Computed values

compound; space group; case; theory; result; experimental value
Nb5Ga3; I4/mcm; (112) surface; DFT-r2SCAN; electron work function 3.78 eV; -
CuIn5Se4S4; F-43m; -; DFT-HSE06; computed energy gap 1.02 eV; CuIn5Se4S4 (phase not stated): band gap 1.3 eV (film, spray pyrolysis)
Y4IrSe3; Cmmm; -; r2SCAN+rVV10; "elongation of the equilibrium crystal shape 1; flatness of the Wulff construction 1.009; relative area of the most exposed facet family in the Wulff construction 53 %; average surface energy γ_avg of the Wulff particle 0.93 J/m2; ΔEf (5 nm particle) -1.569 eV/atom; particle sphericity from the Wulff construction 0.86"; -
cubic SrF2; Fm-3m; -; PBEsol ΔSCF, scaled to measurement; estimated lowest 4f→5d absorption energy of Ce³⁺ 4.12 eV; -
half-Heusler HfNiSn; F-43m; temperature: 300, doping: 20; a constant relaxation time in r2SCAN with spin-orbit coupling; "thermopower at 300 K for electron doping of 10²⁰ cm⁻³ within the constant scattering time approximation -168 μV/K; Seebeck coefficient at 300 K and a hole concentration of 10²⁰ cm⁻³ in the constant relaxation time approximation 194 μV/K"; -
NaTh4Se5; I4/mmm; -; DFT-r2SCAN; enthalpy of formation -1.73 eV/atom; -
magnesiochromite (MgCr2O4); -; -; DFT-r2SCAN; computed energy gap 2.79 eV; MgCr2O4 (Fd-3m): band gap 3.47 eV (nanostructure, UV-vis absorbance)
Ba24Cr7WO48; Cm; -; DFT-HSE06; bandgap calculated with spin–orbit coupling (SOC) 1.87 eV; -
AlGeO3; P-31m; -; DFT-r2SCAN; V/N 11.7 Å^3/atom; -
La3GaSe6; Cmc21; -; DFT-r2SCAN; bulk modulus 51 GPa; -
HfSe3; P21/m; -; r2SCAN+D4; "shear modulus μ 22 GPa; Young modulus 54 GPa"; -
K2PbO3; Cmc2_1; -; DFT-r2SCAN; bulk modulus 45 GPa; -